Calculated properties

Q: What does MS-PBEl give for CuTa5 in P2/m, monoclinic?
A: The calculated band gap is 0.0 eV.

Task: estimate the PBEsol0 result for zinc-blende ZnO (+2.4% uniaxial strain along [001]).
Answer: calculated smallest direct gap 3.031 eV, energy relative to the unstrained cell 1.376 meV/atom and uniaxial stress, positive in tension 1.661 GPa
As measured, unstrained ZnO (zinc blende, F-43m) has a band gap of 3.27 eV.

Task: estimate the PET-OMAD-S (machine-learned potential) result for Zn2SrSiAs in I4mm, tetragonal.
Answer: shear modulus (Hill average) 21.80 GPa, Young's modulus (Hill average) 58.39 GPa, elastic constant C11 116.4 GPa, elastic constant C12 25.94 GPa, elastic constant C13 41.82 GPa and elastic constant C33 94.00 GPa

Task: estimate the r2SCAN meta-GGA result for Hg3BeS4 in P-43m, cubic (remark: without LO-TO splitting).
Answer: highest zone-center phonon 464 cm-1

Q: What does r2SCAN meta-GGA give for In5As3S2O in Pmm2, orthorhombic?
A: The hole mass (harmonic mean over directions) is 0.174 m_e and the highest zone-centre vibration of the computed cell is 721.8 cm⁻¹.

Task: estimate the rVV10 result for ordered AuAlSe1.5S0.5 in Pm, monoclinic.
Answer: bulk modulus 26 GPa

Task: estimate the PET-MAD-S 1.6 (machine-learned potential) result for CuMoTiZr in F-43m, cubic.
Answer: lowest optical phonon at the zone centre (negative if imaginary) 164.4 cm⁻¹

Q: What does r2SCAN meta-GGA give for Au3Pt2Ba in Cmmm, orthorhombic?
A: The density is 14.79 g/cm³, the mean distance to the nearest neighbour is 2.841 Å, the lattice constant a is 5.650 Å, the lattice constant b is 9.922 Å, the lattice constant c is 4.479 Å and the mean distance from Pt to its 6 nearest neighbours is 2.773 Å.

Q: What does DFT (PBEsol) give for FeMnNb4Ta4 in Cmmm, orthorhombic (remark: without LO-TO splitting)?
A: The highest zone-center phonon is 254 cm-1.

Q: What does r2SCAN meta-GGA give for TiTaSi4 in Amm2, orthorhombic?
A: The density is 6.534 g/cm³, the mean distance to the nearest neighbour is 2.503 Å, the lattice constant a is 3.577 Å, the lattice constant b is 3.533 Å, the lattice constant c is 13.72 Å and the mean distance from the Ta site to its 10 nearest neighbours is 2.706 Å.

Task: estimate the HSE03 result for CuRh2Pt in Cmmm, orthorhombic (remark: without LO-TO splitting).
Answer: highest zone-center phonon 239 cm-1

Q: What does PET-OMAD-S (machine-learned potential) give for MoAs2 in C2/m, monoclinic (at 10 GPa)?
A: The volume is 16 Å³/atom.
Experimentally, MoAs2 (C2) at ambient pressure has a volume of 16.77 Å³/atom (diffraction).

Q: What does mBJ give for wurtzite BeO?
A: The calculated band gap is 9.6 eV.
As measured, BeO (P63mc) has a band gap of 10.2 eV (bromellite).

Task: estimate the MACE-MPA-0 (machine-learned potential) result for In4LaBa in P6/mmm, hexagonal.
Answer: volume 32 Å³/atom

Task: estimate the evGW@r²SCAN result for BiLaO4 in C2/c, monoclinic.
Answer: calculated smallest direct gap 3.316 eV

Task: estimate the HSE06 hybrid DFT result for In2AlP2N in P3m1.
Answer: calculated band gap 0.0 eV

Task: estimate the DFT (PBEsol) result for Sn3Ge5 in Cm.
Answer: lowest optical phonon at the zone centre (negative if imaginary) 36.17 cm⁻¹

Task: estimate the DFT (PBEsol) result for ScRbS2 in R-3m, rhombohedral.
Answer: lowest optical phonon at the zone centre (negative if imaginary) 87.92 cm⁻¹, mean lattice thermal conductivity at 300 K 4.573 W/(m K), lattice thermal conductivity across the c axis at 300 K 5.053 W/(m K), lattice thermal conductivity along the c axis at 300 K 3.613 W/(m K) and mean lattice thermal conductivity at 300 K with a single isotope of each element 4.604 W/(m K)

Task: estimate the HSE06 hybrid DFT result for CdIrSr2 in Cm, monoclinic.
Answer: transverse speed of sound in a polycrystal 1.138 km/s and elastic Debye temperature 115.6 K

Q: What does r2SCAN meta-GGA give for AuCuY2 in Fm-3m, cubic?
A: The density is 8.272 g/cm³, the mean distance to the nearest neighbour is 3.057 Å, the lattice constant a is 7.061 Å and the mean distance from the Au site to its 8 nearest neighbours is 3.057 Å.

Q: What does evGW@r²SCAN give for GaK2H5 in P4/mmm, tetragonal (on the lattice of K2AlH5)?
A: The calculated smallest direct gap is 4.435 eV.

Q: What does DFT (PBEsol) give for In5Sb3Se3 in Pmm2, orthorhombic?
A: The bulk modulus is 24 GPa.

Q: What does evGW@r²SCAN give for ordered Cs0.5Rb0.5SnF3 in Amm2, orthorhombic?
A: The calculated smallest direct gap is 5.260 eV.

Q: What does PET-OMat-S (machine-learned potential) give for MgCd2Hg2Se5 in R3m?
A: The formation energy is -0.6 eV/atom.

Q: What does HSE06 hybrid DFT give for RuCrZrTa in P4mm, tetragonal?
A: The lowest optical phonon at the zone centre (negative if imaginary) is 123.0 cm⁻¹.

Q: What does r²SCAN+D3(BJ) give for InGa2PBi2 in P3m1, trigonal (remark: doubtful: it includes the strain energy of another functional's geometry)?
A: The formation energy is 0.0 eV/atom.

Task: estimate the r²SCAN+D3(BJ)-ATM result for AlLuSi2O7 in C2, monoclinic (remark: doubtful).
Answer: hole mass (harmonic mean over directions) 2.776 m_e

Task: estimate the HSE03 result for BiPbPtO6 in P312, trigonal.
Answer: density of states within about 0.2 eV of the Fermi level 0.290 states/eV per atom, shear modulus (Hill average) 52.44 GPa, Young's modulus (Hill average) 135.4 GPa, elastic constant C11 232.7 GPa, elastic constant C12 113.0 GPa and elastic constant C13 71.05 GPa

Q: What does MS-PBEl give for HfFe4Si3 in P4/mmm, tetragonal (-3% biaxial strain in the (001) plane)?
A: The energy relative to the unstrained cell is 33.05 meV/atom and the mean in-plane stress, positive in tension is -15.59 GPa.

Q: What does SevenNet-0 (machine-learned potential) give for Ba4As2HBr in R-3m, rhombohedral (-1.5% biaxial strain in the (0001) plane) (remark: doubtful: it relaxed to a cell whose proportions differ from the given one's by over 8%)?
A: The lowest optical phonon at the zone centre (negative if imaginary) is 33.20 cm⁻¹.

Q: What does r2SCAN meta-GGA give for SrCu2O4 in I41/a?
A: The lowest optical phonon at the zone centre (negative if imaginary) is 143.5 cm⁻¹, the mean lattice thermal conductivity at 300 K is 13.98 W/(m K), the lattice thermal conductivity across the c axis at 300 K is 13.74 W/(m K), the lattice thermal conductivity along the c axis at 300 K is 14.45 W/(m K) and the mean lattice thermal conductivity at 300 K with a single isotope of each element is 14.07 W/(m K).

Q: What does GAM give for TiAg3KSe4 in P-43m, cubic?
A: The volume is 32 Å³/atom.